First-principles data

r2SCAN+D3(BJ) gives CrCl2 (chromium(II) chloride) (No. 36) (remark: not the ground state) a bulk modulus of 22 GPa.
r2SCAN meta-GGA predicts that MnIrNiAl (No. 47) (remark: doubtful: it relaxed to a cell whose proportions differ from the given one's by over 8%) has a bulk modulus of 198 GPa.
MACE-MPA-0 (machine-learned potential) gives Ta6PtAl (No. 200) a volume of 17.1 Å³ per atom.
GLLB-SC predicts that Sr2Ca2SiGe (Imma) has a hole mass (harmonic mean over directions) of 0.547 m_e.
DFT (PBEsol) gives fergusonite LaNbO4 (C2/c) a volume of 13.6 Å³ per atom. In experiments on it, the volume is 13.85 Å³/atom (diffraction).
DFT (PBEsol) predicts that Mo4Co3Ir3 (No. 156) has a volume of 13.6 Å³ per atom.
optPBE-vdW gives BiSeCl (bismuth selenochloride) (No. 11) a formation energy of -0.76 eV per atom.
r2SCAN meta-GGA predicts that La2Ni4GaSi3 (No. 115) has a volume of 16.3 Å³ per atom.
PBEsol+SOC predicts that CaCo5 (No. 191) has a net magnetic moment of 1.32 μB per atom.
mBEEF gives Cu2ZnSnS4 (P-42c) (remark: doubtful: it includes the strain energy of another functional's geometry) a formation energy of -0.50 eV per atom. In experiments on Cu2ZnSnS4 (I-4), the formation enthalpy is -467.6 kJ/mol.
PET-MAD-S 1.6 (machine-learned potential) gives Rb2MgCaF6 (No. 225) a longitudinal speed of sound in a polycrystal of 5.367 km/s, a transverse speed of sound in a polycrystal of 2.999 km/s and an elastic Debye temperature of 400.6 K.
r2SCAN+rVV10 predicts that Mn2Cl2BrI (R3m) (-0.5% uniaxial strain along [0001]) has a hole mass (harmonic mean over directions) of 0.649 m_e, a largest spin moment on one atom of 4.536 μB, an energy relative to the unstrained cell of 0.096 meV/atom and a uniaxial stress, positive in tension of -0.127 GPa.
DD-r2SCANH predicts that ordered ZnS0.5Se0.25Te0.25 (No. 39) has a calculated band gap of 2.22 eV.
DFT (PBEsol) gives CuNbO3 (No. 12) (+1% [001] uniaxial strain) an energy relative to the unstrained cell of 0.070 meV/atom and a uniaxial stress, positive in tension of 0.776 GPa.
r2SCAN meta-GGA predicts that Sc3C2 (R-3m) (at 5 GPa) has a calculated band gap of 0.00 eV.
HSE06 hybrid DFT gives Sn3VS2Se6 (No. 156) a net magnetic moment of 0.08 μB per atom.